Calculated properties

[DFT-r2SCAN] SrPtGeSi2 (I4mm): bulk elastic modulus = 98 GPa
[DFT-r2SCAN] Sc3Mg2Cu (P4/mmm): bulk elastic modulus = 58 GPa
[DFT-r2SCAN] Ba2Ag5GaAl4 (Amm2): bulk elastic modulus = 61 GPa
[DFT-r2SCAN] Tl3BO3 (P63/m): bulk elastic modulus = 26 GPa
[DFT-r2SCAN] Pr7Ni3 (P63mc): bulk elastic modulus = 47 GPa
[r2SCAN+rVV10] NaCl-type SnSe: bulk elastic modulus = 56 GPa; vs lab value: SnSe (GeS-type orthorhombic (Phase I), Pnma): bulk modulus 39.8 GPa (powder, 300 K, EOS fit to synchrotron XRD P-V data)
[r2SCAN+rVV10] Zr2Te3Se (P-3m1): bulk elastic modulus = 28 GPa
[DFT-r2SCAN] SrMg3Ga2 (C2/m): bulk elastic modulus = 42 GPa
[r2SCAN+rVV10] Cs4PbU3S12 (Im-3m): bulk elastic modulus = 53 GPa
[DFT-r2SCAN] TiTaW (P3m1): bulk elastic modulus = 201 GPa
[r2SCAN+rVV10] C6H5CuN4O2S (P21/c): bulk elastic modulus = 20 GPa
[r2SCAN+rVV10] C3H6LiO7P (P-1): bulk elastic modulus = 20 GPa
[DFT-r2SCAN] La3Rh2Pt2Ge4 (Immm): bulk elastic modulus = 120 GPa
[DFT-r2SCAN] ZnCN2 (I-42d): bulk elastic modulus = 79 GPa
[DFT-r2SCAN] Co5B16 (Pmma): bulk elastic modulus = 275 GPa
[DFT-r2SCAN] CuAg3Au4 (I4/mmm): bulk elastic modulus = 133 GPa
[DFT-r2SCAN] BaAu2O4 (I41/a): bulk elastic modulus = 104 GPa
[r2SCAN+rVV10] NaMn(SCN)3·3H2O (P-3): bulk elastic modulus = 20 GPa
[DFT-r2SCAN] Ba6PdPtAu (P-31c): bulk elastic modulus = 20 GPa
[DFT-r2SCAN] MnPdSb4 (P2/m): bulk elastic modulus = 64 GPa
[r2SCAN+U] Rb2U(PO4)2 (P-3): bulk elastic modulus = 32 GPa
[DFT-r2SCAN] Zr2GaC MAX phase: bulk elastic modulus = 137 GPa
[DFT-r2SCAN] Mg2Zn4Ga3 (P-1): bulk elastic modulus = 68 GPa
[r2SCAN+U] GdMnGe2O7 (Cmme): bulk elastic modulus = 150 GPa